{"formula": "hexagonal strontium molybdenum oxide SrMoO3", "sg": "P6_3/mmc, No. 194", "xc": "r2SCAN meta-GGA", "largest local moment [Bohr magnetons]": 0.55, "μ0M [T]": 0.00, "abs((N_↑ − N_↓)/(N_↑ + N_↓)) at EF [%]": 0.00}
{"formula": "triclinic strontium scandium oxide SrScO", "sg": "P-1, No. 2", "xc": "r2SCAN meta-GGA", "remark": "the magnetic order is undecided", "largest local moment [Bohr magnetons]": 0.09, "μ0M [T]": 0.01, "abs((N_↑ − N_↓)/(N_↑ + N_↓)) at EF [%]": 1}
{"formula": "hexagonal U-Fe-Ir compound U2FeIr3", "sg": "P6_3/mmc, No. 194", "xc": "r2SCAN meta-GGA", "modulus of rigidity (G) [GPa]": 76, "Young's modulus [GPa]": 202}
{"formula": "Mo3B", "sg": "I-4m2", "xc": "r2SCAN meta-GGA", "calculated band-gap energy [eV]": 0.00}
{"formula": "orthorhombic barium silver oxide BaAg4O3", "sg": "Pbcn, No. 60", "xc": "r2SCAN meta-GGA", "volume [Å^3/atom]": 17.9}
{"formula": "tetragonal Mo-Mn-In compound Mo3Mn8In", "sg": "P-4m2, No. 115", "xc": "r2SCAN meta-GGA", "modulus of rigidity (G) [GPa]": 73, "Young's modulus [GPa]": 177}
{"formula": "cubic Ti-V-Al compound Ti6V9Al", "sg": "Pm-3m, No. 221", "xc": "r2SCAN meta-GGA", "crystallographic density Dx [g/cm³]": 5.09, "signed distance to the hull of all other phases (positive above) [meV atom⁻¹]": 9, "cohesive energy Ec [eV atom⁻¹]": 4.74, "density of states at the Fermi energy [per eV per atom]": 0.48}
{"formula": "Rh2O3(II)-type Fe2O3", "sg": "Pbcn, No. 60", "xc": "r2SCAN+U", "modulus of rigidity (G) [GPa]": 96, "Young's modulus [GPa]": 250, "lab value": "Fe2O3 (R-3c): shear modulus = 91 GPa, Young's modulus = 228 GPa (298 K)"}
{"formula": "paraelectric Al2BaO4", "xc": "SCAN", "volume [Å^3/atom]": 14.8, "lab value": "volume = 14.82 Å³/atom (diffraction)"}
{"formula": "rhombohedral yttrium scandium oxide YSc3O6", "sg": "R3, No. 146", "xc": "DFT (PBEsol)", "modulus of rigidity (G) [GPa]": 77, "Young's modulus [GPa]": 202}
{"formula": "orthorhombic cobalt gallium vanadium oxide CoGaVO4", "sg": "Imma, No. 74", "xc": "r2SCAN+U", "largest local moment [Bohr magnetons]": 2.50, "μ0M [T]": 0.16, "energy of the lowest non-ferromagnetic order relative to the ferromagnetic state [meV per magnetic atom]": -30}
{"formula": "rhombohedral magnesium zinc sulfide MgZn3S4", "sg": "R3c, No. 161", "xc": "HSE06 hybrid DFT", "calculated lowest direct bandgap [eV]": 2.73, "lab value": "Zn0.75Mg0.25S (alloy, P63mc): band gap = 3.95 eV (film, 300 K, optical transmission)"}